Calculated properties

Pb2Hg2ThRa (P-6m2) by PBEsol => volume per atom 31.9 Å³/atom
V2B2N2(BF4)F3 (P312) by r2SCAN+U+rVV10 => volume per atom 12.8 Å³/atom
Ti5MgB4N4 (R-3m) by r2SCAN => formation energy per atom -1.41 eV per atom
MgS (magnesium sulphide) (F-43m) by r2SCAN => volume per atom 22.6 Å³/atom [measured: MgS (Fm-3m): volume 17.61 Å³/atom (diffraction)]
HfSiTe (P4/nmm), spin-orbit: if heavy by Ziman's formula (on r2SCAN's electron-phonon coupling, with PBEsol's spin-orbit correction) => temperature coefficient of the phonon-limited resistivity at 300 K (r2SCAN, with any spin-orbit correction) 0.396 % per K
beta-indium(III) iodide by r2SCAN => modulus of rigidity (G) 3 GPa, elastic modulus (E) 8 GPa
Ga3InSe4 (P3m1), carriers: holes by a model fitted to full electron-phonon transport (PBEsol, on bands fitted to HSE06's, with spin-orbit coupling) => peak directionally averaged thermoelectric power factor for holes, predicted by a model fit to full matrix elements 7.6 μW/(cm K²)
Al3GaSb4 (P-43m) by Boltzmann equation in r2SCAN+rVV10 => off-diagonal fraction κ_OD/κ_L at 300 K (BTE, r2SCAN) 0.39 %, κ_ph anisotropy ratio (max/min, 300 K, r2SCAN-BTE) 1.00, κ_lat along the lowest-conductivity axis (T = 300 K, BTE, r²SCAN) 41.42 W/m·K, r2SCAN BTE mode-averaged phonon linewidth normalized by frequency at 300 K 0.33 %, average κ_L at 300 K (BTE, r2SCAN) 41.42 W/m·K